In5BN6 in P31m was studied in DFT (PBEsol), where its shear modulus (Hill average) equals 69.24 GPa, its Young's modulus (Hill average) equals 181.2 GPa, its elastic constant C11 equals 250.5 GPa, its elastic constant C12 equals 115.6 GPa, its elastic constant C13 equals 101.4 GPa and its elastic constant C33 equals 280.5 GPa.

Within EAM (force field), Fe2CoNi in P4/mmm is found to have a shear modulus (Hill average) of 45.84 GPa, a Young's modulus (Hill average) of 124.1 GPa, an elastic constant C11 of 154.7 GPa, an elastic constant C12 of 136.0 GPa, an elastic constant C13 of 129.5 GPa and an elastic constant C33 of 168.5 GPa.

SrPbRu2O6 in P4/mmm was studied in SevenNet-0 (machine-learned potential), where its shear modulus (Hill average) equals 39.31 GPa, its Young's modulus (Hill average) equals 108.8 GPa, its elastic constant C11 equals 193.8 GPa, its elastic constant C12 equals 140.7 GPa, its elastic constant C13 equals 136.6 GPa and its elastic constant C33 equals 186.6 GPa.

cubic SrTiO3 in Pm-3m was studied in LAK, where its shear modulus (Hill average) equals 111.8 GPa, its Young's modulus (Hill average) equals 277.5 GPa, its elastic constant C11 equals 333.7 GPa, its elastic constant C12 equals 101.4 GPa and its elastic constant C44 equals 108.9 GPa. Experimentally, it has a shear modulus of 117 GPa (cubic perovskite), a Young's modulus of 285 GPa, a C11 of 318 GPa (cubic, single crystal, 298 K), a C12 of 100.64 GPa (cubic, single crystal, 298 K) and a C44 of 123 GPa (cubic, single crystal).